Er2LuHg6 in P-3m1, #164; DFT-r2SCAN (remark: 4f moments left out); net magnetic moment μ 0.00 μB per atom
SrBi2Te4 in R-3m, #166; DFT (LDA); calculated E_gap 0.47 eV
ZrOF2·6H2O in P2/m, #10; r2SCAN+rVV10; density ρ 2.11 g/cm3; cohesive energy of the solid 4.10 eV atom⁻¹
InPb in R-3m, #166; r2SCAN with the coupling to phonons; r2SCAN Sommerfeld coefficient 5.72 mJ/(mol K²)
Li2TlBi3F16 in P-4; DFT-r2SCAN; density ρ 6.29 g/cm3; cohesive energy of the solid 3.62 eV atom⁻¹
PrTa3O9 in Cmmm, #65; DFT-r2SCAN (remark: 4f moments left out); net magnetic moment μ 0.00 μB per atom
RbH in Cmcm; DFT-HSE06; calculated direct gap E_g^dir 3.78 eV; density ρ 2.79 g/cm3; E_hull (compound itself excluded from the hull) 50 meV per atom [measured: RbH (Fm-3m): optical gap 4.91 eV (at an unstated temperature, by optical transmission); RbH (rock salt, Fm-3m): density 2.59 g/cm³ (X-ray density)]
La3TiAs5 in P63/mcm, #193; r2SCAN+rVV10; net magnetic moment μ 0.00 μB per atom